Pd$_{2}$AuIn (P4/mmm, tetragonal) by optPBE-vdW (remark: doubtful) -> mean Fermi velocity 5.115 10⁵ m/s
SrPbP (P4/nmm, tetragonal), at 4.5 gigapascals by N12 -> density of states within about 0.2 eV of the Fermi level 0.234 states/eV per atom
wurtzite BeS by PBEsol on HSE06 bands with spin–orbit coupling (remark: doubtful) -> electron mobility at 300 K (mean over directions) 540.0 cm²/(V s), electron mobility at 300 K (in the basal plane) 443.9 cm²/(V s)
In$_{2}$BiSbS$_{2}$ (Cm, monoclinic), [010] axis strained uniaxially by -1% by DD-r²SCANH -> calculated smallest direct gap 1.718 eV
AgCuSb (F$\bar{4}$3m, cubic) by LDA -> volume 18 Å³/atom
Zr$_{2}$CoNi (P2$_{1}$/m, monoclinic), under biaxial strain of +1% in the (001) plane, other dimensions fixed by r²SCAN -> density of states within about 0.2 eV of the Fermi level 0.833 states/eV per atom, energy relative to the unstrained cell 3.344 meV/atom, mean in-plane stress, positive in tension 3.182 GPa
CdSrICl3 (R3m) by PET-OMat-S (machine-learned potential) (remark: doubtful: it relaxed to a cell whose proportions differ from the given one's by over 8%) -> lowest optical phonon at the zone centre (negative if imaginary) 34.71 cm⁻¹
ZrSHCl (R3m, rhombohedral) by r²SCAN+D3(BJ) -> mean electron effective mass 1.03 m_e
SrCaS$_{2}$O$_{8}$ (R$\bar{3}$, rhombohedral) by GGA-PBEsol -> volume 13 Å³/atom
TaNbW6 (P4/mmm) by MS2 -> density of states within about 0.2 eV of the Fermi level 0.370 states/eV per atom
Ge$_{4}$S$_{3}$Se (I4/mmm, tetragonal) by r²SCAN -> density 4.763 g/cm³, mean distance to the nearest neighbour 2.701 Å, lattice constant a 5.458 Å, lattice constant c 10.90 Å, mean distance from the Ge site to its 6 nearest neighbours 2.728 Å
GaAlNAs (P-4m2) by HSE06 -> volume 16 Å³/atom
BiTeF (R-3m) by HSE06 -> density 7.464 g/cm³, mean distance to the nearest neighbour 2.782 Å, lattice constant a 4.287 Å, lattice constant c 29.83 Å, mean distance from the Bi site to its 6 nearest neighbours 2.782 Å
ZrRuSi (Pnma, orthorhombic) by r²SCAN -> density 7.560 g/cm³, mean distance to the nearest neighbour 2.569 Å, lattice constant a 6.509 Å, lattice constant b 4.094 Å, lattice constant c 7.267 Å, mean distance from the Ru site to its 4 nearest neighbours 2.454 Å
Cs$_{3}$TaS$_{4}$ (I$\bar{4}$3m, cubic), in the Tl$_{3}$TaS$_{4}$ lattice by PET-OMat-S (machine-learned potential) -> lowest optical phonon at the zone centre (negative if imaginary) 47.18 cm⁻¹
Sc2InAlN4 (R-3m) by GGA-PBEsol -> lattice constant a 3.145 Å, lattice constant c 30.36 Å, density 5.512 g/cm³, mean distance to the nearest neighbour 2.190 Å
TaNi$_{3}$ (P6$_{3}$/mmc, hexagonal) by HSE06 -> calculated band gap 0.0 eV
BaNiSn3 (I4mm) by HSE06 (remark: without LO-TO splitting) -> highest zone-center phonon frequency 189 cm-1
RuRh$_{4}$Ga$_{5}$ (P4/mmm, tetragonal) by GGA-PBEsol -> density of states within about 0.2 eV of the Fermi level 0.276 states/eV per atom, shear modulus (Hill average) 88.60 GPa, Young's modulus (Hill average) 233.7 GPa, elastic constant C11 327.4 GPa, elastic constant C12 162.8 GPa, elastic constant C13 154.1 GPa
CaZr2SO8 (Cmmm) by MACE-MPA-0 (machine-learned potential) -> formation energy -2.4 eV/atom
TiWMoIr (F$\bar{4}$3m, cubic) by PET-OMat-S (machine-learned potential) -> longitudinal speed of sound in a polycrystal 5.200 km/s, transverse speed of sound in a polycrystal 2.679 km/s, elastic Debye temperature 358.6 K
V$_{2}$CGe (R$\bar{3}$m, rhombohedral) by GGA-PBEsol -> density of states within about 0.2 eV of the Fermi level 0.925 states/eV per atom, mean Fermi velocity 3.298 10⁵ m/s, Drude plasma energy (mean over directions) 5.411 eV, Drude plasma energy (in the basal plane) 5.513 eV, Drude plasma energy (along c) 5.200 eV, resistivity times mean free path, ρλ (mean over directions) 6.855 10⁻¹⁶ Ω m²
layered α-LiAlO$_{2}$ by r²SCAN -> mean lattice thermal conductivity at 300 K 28.03 W/(m K), lattice thermal conductivity across the c axis at 300 K 36.14 W/(m K), lattice thermal conductivity along the c axis at 300 K 11.81 W/(m K), mean lattice thermal conductivity at 300 K with a single isotope of each element 29.44 W/(m K); vs lab value: LiAlO2 (P41212): thermal conductivity 13.5 W/(m K) (300 K, experimental value quoted from Ortiz et al.)
HgO$_{2}$ (Pa$\bar{3}$, cubic) by HSE06 (remark: doubtful) -> calculated smallest direct gap 0.880 eV
delta-Pd$_{2}$Al$_{3}$ (P$\bar{3}$m1, trigonal) by PET-OMat-S (machine-learned potential) (remark: without LO-TO splitting) -> highest zone-center phonon frequency 325 cm-1
Rb$_{2}$Na$_{2}$SeTe (P4mm, tetragonal) by GGA-PBEsol -> mean electron effective mass 0.22 m_e
ScBiSb2Se2Te4 (Pm), +1.5% biaxial strain in the (010) plane by vdW-DF-C09 -> volume 30 Å³/atom
CaHe2TiF6 (Fm-3m), on the lattice of CaHe2ZrF6 by r²SCAN -> static dielectric constant 8
MgNi2In (P63/mmc) by TPSS (remark: doubtful) -> density of states within about 0.2 eV of the Fermi level 0.602 states/eV per atom
MgZrIrAl (F$\bar{4}$3m, cubic) by SG4 -> formation energy -0.6 eV/atom
WNi$_{6}$Zn (P4/mmm, tetragonal) by GGA-PBEsol (remark: without LO-TO splitting) -> highest zone-center phonon frequency 284 cm-1
MgPd2Cu (Fm-3m) by HSE06 (remark: doubtful: it includes the strain energy of another functional's geometry) -> formation energy -0.6 eV/atom